First-principles data

TiWO5 in I4mm
functional: DFT (PBEsol)
volume: 17.2 Å³ per atom

K<sub>2</sub>Sn<sub>2</sub>Se<sub>5</sub> in #15, P = 4.5 GPa
functional: r2SCAN meta-GGA
volume: 26.6 Å³ per atom

6H-SiC in P63mc, +1% biaxial strain in the (0001) plane
functional: GFN1-xTB (tight binding)
volume: 11.5 Å³ per atom
observed: unstrained SiC (6-layer polytype, P63mc): volume 10.36 Å³/atom (diffraction)

HfZr<sub>2</sub>TiSe<sub>8</sub> in #111
functional: MACE-MPA-0 (machine-learned potential)
volume: 23.7 Å³ per atom

YTaO4 in Cmmm, at 7.5 GPa
functional: DFT (PBE)
volume: 13.0 Å³ per atom
observed: YTaO4 (P2/c) at ambient pressure: volume 12.21 Å³/atom (diffraction)

Mg<sub>2</sub>TiHfO<sub>6</sub> in #146
functional: DFT (PBEsol)
volume: 10.8 Å³ per atom

rocksalt hafnium(III) nitride
functional: r2SCAN meta-GGA
volume: 11.5 Å³ per atom
observed: volume 11.53 Å³/atom (diffraction)

PbZrO3 in Amm2
functional: DFT (PBE)
volume: 14.9 Å³ per atom
observed: volume 14.36 Å³/atom (diffraction)

Al<sub>2</sub>S<sub>2</sub>Te in #109
functional: DFT (PBEsol)
volume: 24.9 Å³ per atom

ScGaZnO<sub>4</sub> in #160, uniaxial strain ε = -4.5% along [11-20]
functional: DFT (PBE)
volume: 11.5 Å³ per atom

Fe<sub>2</sub>PBr in #99, FM spin arrangement
functional: PBE+D3(BJ)
volume: 17.3 Å³ per atom

clinoenstatite (MgSiO3) in P21/c, -1.6% biaxial strain in the (010) plane
functional: rigid-ion Morse (force field)
volume: 10.5 Å³ per atom
observed: unstrained MgSiO3 (P21/c): volume 10.41 Å³/atom (diffraction)

TaZr<sub>2</sub>TiO<sub>8</sub> in #12
functional: DFT (PBEsol)
volume: 12.0 Å³ per atom

ReS4V in P-3m1, trigonal, (0001)-plane biaxial strain: +0.5%
functional: PBE+D3(BJ)
volume: 16.5 Å³ per atom

Y2Mn2O3S3 in P-4m2
functional: MACE-MPA-0 (machine-learned potential)
volume: 17.2 Å³ per atom

SnC<sub>3</sub> in #115, uniaxial strain ε = -0.8% along [001]
functional: DFT (PBE)
volume: 10.3 Å³ per atom

Fe (elemental iron) in #139
functional: PET-OMat-S (machine-learned potential)
remark: doubtful
volume: 10.3 Å³ per atom
observed: Fe (Im-3m): volume 11.78 Å³/atom (298 K, diffraction)

lonsdaleite (C) in P63/mmc, -2% biaxial strain in the (0001) plane
functional: LCBOP (force field)
volume: 5.5 Å³ per atom
observed: unstrained C (P63/mmc): volume 5.56 Å³/atom (diffraction)

CdZnTe2 in Cm
functional: Stillinger-Weber (force field)
volume: 31.0 Å³ per atom

tetragonal perovskite strontium tin oxide
functional: rigid-ion Morse (force field)
volume: 13.4 Å³ per atom
observed: SrSnO3 (Pnma): volume 13.13 Å³/atom (diffraction)

Ir<sub>2</sub>PtCoSi<sub>4</sub> in #6
functional: DFT-LDA
volume: 13.5 Å³ per atom

Ag3Sb in Pmm2
functional: PET-MAD-S 1.6 (machine-learned potential)
volume: 19.8 Å³ per atom
observed: volume 18.69 Å³/atom (diffraction)

La<sub>2</sub>Co<sub>3</sub> in #64, (001) in-plane biaxial strain of +1%
functional: MACE-MPA-0 (machine-learned potential)
volume: 19.4 Å³ per atom
observed: unstrained La2Co3 (Cmce): volume 19.59 Å³/atom (diffraction)

CsMo<sub>2</sub>Se<sub>6</sub> in #227
functional: DFT (PBE)
volume: 32.6 Å³ per atom

Hf<sub>2</sub>ZrGeO<sub>8</sub> in #10, (001) in-plane biaxial strain of -0.5%
functional: MACE-MPA-0 (machine-learned potential)
volume: 12.1 Å³ per atom

TaTi<sub>3</sub>Si<sub>4</sub> in #47, uniaxial strain ε = -3% along [100]
functional: PET-OMat-S (machine-learned potential)
volume: 14.9 Å³ per atom

GaAlN<sub>2</sub> in #8, (100) in-plane biaxial strain of -2%
functional: PET-OMat-S (machine-learned potential)
volume: 10.9 Å³ per atom

MoCr<sub>2</sub>Si<sub>6</sub> in #21, (010) in-plane biaxial strain of +0.5%
functional: MACE-MPA-0+D3(BJ) (machine-learned potential)
volume: 12.3 Å³ per atom

Ge<sub>2</sub>Si<sub>3</sub> in #166
functional: DFT (PBE)
volume: 21.8 Å³ per atom

CaSi<sub>2</sub> (calcium disilicide) in #139
functional: r2SCAN meta-GGA
volume: 19.9 Å³ per atom
observed: CaSi2 (P-3m1): volume 22.25 Å³/atom (diffraction)

Cd<sub>3</sub>HgS<sub>4</sub> in #6
functional: MACE-MPA-0 (machine-learned potential)
volume: 26.5 Å³ per atom

Cu<sub>3</sub>TaSe<sub>4</sub> (copper tantalum selenide) in #215
functional: DFT (PBEsol)
volume: 22.0 Å³ per atom